DFT results

Crystal; Symmetry; Case; Theory; Remark; Result; experimental value
4H-GeC; -; biaxial ε_∥ = +1%, (0001) plane; GFN1-xTB (tight binding); -; minimum optical phonon frequency ω_min at the Γ point (imaginary modes negative) 99.94 cm-1; -
SnI2; Pnma; -; PBE0@PBE; -; theoretical band gap 3.11 eV; SnI2 (C2/m): band gap 2.4 eV
spinel CdGa2O4; -; -; GGA-PBEsol; -; formation energy from the elements -1.74 eV/atom; formation enthalpy -324.1 kcal/mol (298 K)
lanthanum palladium cobalt silicide La2PdCoSi4; Amm2; at p = 16 GPa; GGA-PBEsol; -; mean density of states in a window of roughly ±0.2 eV centred on E_F 0.344 states/eV per atom; -
Cu; -; -; GGA-PBE; -; volume 11.9 Å^3/atom; volume 11.81 Å³/atom (diffraction)
rock-salt SnTe; -; -; SCAN; -; bulk modulus K 43 GPa; bulk modulus 44.7 GPa (cubic, single crystal, 150 K, from single-crystal elastic constants)
Hf4C3N; R-3m; biaxial ε_∥ = +1.2%, (11-20) plane; PET-OMat-S (machine-learned potential); -; volume 12.6 Å^3/atom; -
tin hafnium oxide SnHfO3; R-3; +3% (0001) biaxial strain, out-of-plane dimension fixed; rev-vdW-DF2; -; "directionally averaged hole effective mass (harmonic mean) 0.645 m_0; elastic strain energy 18.92 meV per atom; direction-averaged in-plane stress σ_ip (positive for tension) 5.817 GPa"; -
copper oxide CuO; P63mc; -; GGA-PBE; doubtful; maximum spin magnetic moment on a single atom 0.151 μ_B; CuO (C2/c): ordered moment 0.65 μB (for Cu)
lithium fluoride LiF; -; uniaxially strained by +0.8% along [001]; LDA; -; "minimum optical phonon frequency ω_min at the Γ point (imaginary modes negative) 325.3 cm-1; mean clamped-ion dielectric constant 2.117; long-wavelength index of refraction (isotropic average) 1.455; Δn (n_e − n_o) 0.002"; unstrained LiF (Fm-3m): electronic permittivity 1.92, refractive index 1.36 (at 3500 nm)
GaAlNP; Pmm2; uniaxially strained by +0.5% along [100]; GGA-PBE; -; "largest N–ligand distance in the first coordination shell 2.094 angstrom; average transverse strain -0.140 %"; -
Al4P2AsSb; Pmm2; uniaxial [100] strain of +1.5%, laterally clamped; GGA-PBE; -; theoretical minimum direct band gap 0.816 eV; -